| formula | space group | system | functional | remark | bulk modulus [GPa] | measured |
|---|---|---|---|---|---|---|
| MnFeAgO4 | Imma, #74 | - | PET-OMat-S (machine-learned potential) | not the ground state | 133 | - |
| potassium disilicate | I41/a, #88 | - | MACE-MPA-0 (machine-learned potential) | - | 67 | - |
| zinc-blende MgSe | F-43m | - | DFT-LDA | - | 51 | MgSe (Fm-3m): bulk modulus = 62.8 GPa (powder, energy-dispersive X-ray diffraction under pressure) |
| Fe2RuScO6 | R3, #146 | - | SevenNet-l3i5 (machine-learned potential) | - | 171 | - |
| InGaAlAs3 | P63mc | - | DFT (PBEsol) | - | 64 | - |
| indium monotelluride | P63/mmc, #194 | - | DFT (PBE) | - | 40 | InTe (I4/mcm): bulk modulus = 28.7 GPa (high-pressure diffraction) |
| ordered Ti0.5Zr0.5C | P4/mmm, #123 | at the lattice parameters of TiTaC2 | DFT (r2SCAN) | - | 339 | - |
| NaLi2F3 | I4/mmm | - | DFT (PBE) | - | 56 | - |
| copper | I4/mmm, #139 | - | EAM (force field) | doubtful: it relaxed to a cell whose proportions differ from the given one's by over 8% | 126 | Cu (Fm-3m): bulk modulus = 142 GPa (0 K) |
| GeSi3 | P-4m2 | - | DFT (PBEsol) | - | 88 | - |
| dititanium carbide | Fd-3m, #227 | - | PET-OMAD-S (machine-learned potential) | - | 138 | - |
| ordered Ga0.5Al0.5P | P-4m2, #115 | - | DFT (PBE) | - | 80 | - |
| δ-niobium nitride | - | - | DFT (PBE) | - | 312 | bulk modulus = 292 GPa (single crystal, from measured single-crystal elastic constants) |
| aluminum | Fm-3m, #225 | - | DFT (r2SCAN) | - | 95 | bulk modulus = 70 GPa (typical value) |
| MgCu2-type Rh2Ba | - | - | DFT (PBE) | - | 97 | - |
| GaIn2N3 | Imm2, #44 | - | PET-MAD-S 1.6 (machine-learned potential) | - | 151 | - |
| Cd6MgO7 | C2/m, #12 | - | MACE-MPA-0 (machine-learned potential) | - | 123 | - |
| Mg4SSe2Te | Cm, #8 | - | PET-OMAD-S (machine-learned potential) | - | 44 | - |
| ordered Ge0.1Si0.9 | Imm2, #44 | - | PET-OMAD-S (machine-learned potential) | - | 86 | - |
| CrFe3O6 | R3 | - | rigid-ion Morse (force field) | - | 231 | - |
| AgCsO | Cmcm, #63 | - | DFT (PBEsol) | - | 22 | - |
| In3GaSb4 | Cm | - | MACE-MPA-0 (machine-learned potential) | - | 42 | - |
| SiGe | R-3m | - | PET-OMAD-S (machine-learned potential) | - | 76 | - |
| BaYbPI | R3m | - | MACE-MPA-0+D3(BJ) (machine-learned potential) | - | 39 | - |
| CsCl-type RuSi | Pm-3m | - | DFT (PBEsol) | - | 278 | - |
| rock-salt GeSe | Fm-3m | - | DFT-LDA | - | 70 | GeSe (Pnma): bulk modulus = 37.9 GPa |
| cubic perovskite lead metastannate | - | - | DFT (PBEsol) | - | 165 | - |
| LiSbS3 | R3c | - | PET-OMAD-S+D3(BJ) (machine-learned potential) | - | 54 | - |
| Al3PAsSb | P3m1 | - | DFT (PBE) | - | 63 | - |
| Zn4Te3S | Cm | - | PET-OMat-S+D3(BJ) (machine-learned potential) | - | 53 | - |
| ordered In0.5Al0.5Bi | P3m1, #156 | - | SevenNet-l3i5 (machine-learned potential) | - | 33 | - |
| ordered AlAs0.5Sb0.5 | P-4m2, #115 | - | DFT (PBEsol) | - | 62 | - |